Computed values

TlPbI3 (space group Cmcm); optB86b-vdW; average volume per atom 41 A^3/atom [observed: volume = 40.81 Å³/atom (diffraction)]
STl2 (space group No. 146); r2SCAN+D4; average volume per atom 30 A^3/atom [observed: volume = 28.91 Å³/atom (diffraction)]
MgFe2O4 (space group Imma); B3LYP; average volume per atom 11 A^3/atom [observed: MgFe2O4 (P4122): volume = 9.98 Å³/atom (diffraction)]
CsGeSe4Sm (space group No. 19); DFT (PBE); average volume per atom 33 A^3/atom [observed: volume = 31.04 Å³/atom (298 K, diffraction)]
Eu2O12W3 (space group No. 15); HSE06+D3 (remark: D3 may have made this false); average volume per atom 14 A^3/atom [observed: volume = 13.89 Å³/atom (diffraction)]
melilite-type Ca2MgO7Si2; hybrid DFT (HSE06); average volume per atom 13 A^3/atom [observed: volume = 12.81 Å³/atom (300 K, diffraction)]
Al2Li3 (space group No. 166); optB86b-vdW; average volume per atom 16 A^3/atom
olivine-type S4Tm2Zn; hybrid DFT (HSE06); average volume per atom 23 A^3/atom [observed: volume = 23.21 Å³/atom (diffraction)]